optB86b-vdW run on Au2SrZn2 (No. 139) finished: theoretical E_gap = 0.00 eV
DFT (r2SCAN) run on Co5Pt4, slab model of the (110) surface, thickness ≈ 11 Å, indexed as {100} in the underlying cubic cell finished: electronic density of states near the Fermi level (within about 0.2 eV) = 0.828 states/eV per atom, spin polarization P close to the Fermi level = -64.97 %, maximum local spin moment = 2.140 μB
r2SCAN+D3(BJ) run on bismuthinite (Bi2S3) (Pnma) finished: conduction-band effective mass = 0.49 m_e; vs experimental value: electron mass 0.76 m_e (polycrystal, 3.4e+19 carriers per cm³, 295 K)
DFT (r2SCAN) run on AuHf3N (No. 166), substitutional P impurity at the N site (P_{N}), 1-in-7 replacement finished: lattice parameter a = 6.271 Å, unit-cell edge length c = 7.680 Å, average bond length at the dopant site (6 nearest neighbors) = 2.357 Å, per-atom volume change ΔV/V0 = 3.397 %
SG4 run on As3Ga2In2P (No. 35), substitutional Ge impurity at the In site (Ge_{In}), 1-in-8 replacement finished: theoretical occupied-unoccupied gap = 0.000 eV
DFT (r2SCAN) run on Ag2Ga6La4PdPt7 (No. 121) (remark: doubtful: it includes the strain energy of another functional's geometry) finished: formation energy per atom = -0.94 eV atom⁻¹
DFT (r2SCAN) run on B2 PdSc finished: electronic density of states near the Fermi level (within about 0.4 eV) = 0.635 states/eV per atom
DFT (PBEsol) run on AuSbSn (No. 198) finished: lowest optical-branch frequency at the BZ center (negative for an imaginary mode) = 45.27 1/cm
DFT (PBEsol) run on CoNi4 (R-3m), neutral Co vacancy, 35-atom cell, Co-rich finished: energy of formation = 1.86 eV
DFT (PBEsol) run on SSe5Sn5 (No. 12) finished: electronic density of states near the Fermi level (within about 0.4 eV) = 0.409 states/eV per atom
PET-OMat-S (machine-learned potential) run on lanthanum iron oxide (No. 167), (11-20) surface plane, film 5.4 angstroms in thickness finished: surface energy = 0.78 J m⁻²
DFT (r2SCAN) run on AgCu5P (No. 123), neutral Ag antisite on the Cu site (Ag_{Cu}) (12-fold site), 28-site supercell, all Δμ = 0 relative to the elemental phases finished: energy of formation = 0.15 eV
hybrid DFT (HSE06) run on Bi2CaMn2 (No. 11), (010) surface plane, film 6.1 angstroms in thickness (remark: not the ground state) finished: theoretical E_gap = 0.00 eV
DFT (PBEsol) run on AlGaIn2S3Se, freestanding sheet (remark: doubtful) finished: ionization potential = 6.28 eV
r2SCAN+D3(BJ) run on IrSF (P3m1), sheet, 4 layers finished: mean nearest-neighbour (NN) spacing = 2.247 Å, thickness d from the bottommost to the topmost atom = 16.50 Å, average spacing between adjacent layers = 4.732 Å
PET-OMat-S (machine-learned potential) run on Mn5Si (No. 189) finished: bulk modulus K = 140 GPa
hybrid DFT (HSE06) run on beta-KP2SbSe6 (P21), neutral P vacancy (site 2 of 2), 40-atom cell finished: mean radial displacement of the defect's first coordination shell (positive outward) = -0.373 Å, largest host-atom relaxation distance = 1.589 Å
r2SCAN+D3(BJ) run on niobium(IV) selenide (No. 194), substitutional Bi impurity at the Se site (Bi_{Se}) (site 2 of 2), 1-in-32 replacement (remark: doubtful: the cells may differ in a second way, such as a distortion that only some of them made, so their differences needn't come from the stated change) finished: substitution energy E_sub = 2.11 eV
r2SCAN+D3(BJ) run on C2Mo2NbTa (No. 156), substitutional Zr impurity at the Ta site (Zr_{Ta}), 1-in-4 replacement finished: substitution energy E_sub = -0.05 eV
DFT (r2SCAN) run on Cd3Mg2Te5 (No. 119) finished: cell volume per atom = 34.6 Å3/atom
DFT (PBEsol) run on AlAu8 (No. 12), (100) surface plane, film 4.4 angstroms in thickness finished: WF = 4.98 eV
MS-B86bl run on hexagonal gallium monosulfide, substitutional Pd impurity at the Ga site (Pd_{Ga}), 1-in-16 replacement finished: theoretical largest gap near EF = 0.959 eV, theoretical occupied-unoccupied gap = 0.000 eV; vs experimental value: undoped GaS (P63/mmc): band gap 2.5 eV
DFT (r2SCAN) run on AsRh5Ti (No. 123), substitutional Pd impurity at the Rh site (Pd_{Rh}) (11-fold site), 1-in-20 replacement finished: lattice parameter a = 3.898 Å, unit-cell edge length c = 6.761 Å, average bond length at the dopant site (11 nearest neighbors) = 2.727 Å, per-atom volume change ΔV/V0 = 0.297 %
DFT (LDA) run on I2La2Sn (No. 164), freestanding sheet, 2-layer stack finished: conduction band minimum below the vacuum level = 4.66 eV
HSE06@PBE run on CsAg2Br3 (Cmcm) finished: theoretical E_gap = 3.33 eV
N12 run on Hf2IrAl3 (P63/mmc) finished: electronic density of states near the Fermi level (within about 0.4 eV) = 0.842 states/eV per atom
HISS run on scheelite-type strontium tungsten oxide, (101) surface plane, film 9.8 angstroms in thickness finished: conduction band minimum below the vacuum level = 0.77 eV
hybrid DFT (HSE06) run on LaNiO3 (C2/c), (010) surface, 10.9 Å film finished: net magnetic moment μ = 0.20 μB per atom
DFT (r2SCAN) run on AgSr3 (No. 167) finished: theoretical E_gap = 0.00 eV
rSCAN run on half-Heusler TiPtGe (F-43m), Zr substituting for Pt, 1 in 8 (remark: doubtful: it includes the strain energy of another functional's geometry) finished: substitution energy E_sub = 5.61 eV
BEEF-vdW run on AuPdSb2Sn6, slab model of the (100) surface, approximately 12 Å thick, indexed in the ordered unit cell, with Bi on the outermost Sn sites finished: WF = 4.27 eV
DFT (PBEsol) run on Al7Co3Ni2Pt2 (No. 10) finished: cell volume per atom = 12.3 Å3/atom